| formula | symmetry | experimental value | method | result |
|---|---|---|---|---|
| sarcopside-type Ni3P2O8 | P21/c | - | DFT-PBEsol | shortest distance from P to its first shell of neighbours 1.535 Å; longest distance from P to its first shell of neighbours 1.609 Å |
| hexagonal BP (boron phosphide) | P-6m2 | BP (F-43m): volume 11.77 Å³/atom (diffraction) | GFN1-xTB (tight binding) | volume 15.9 Å³/atom |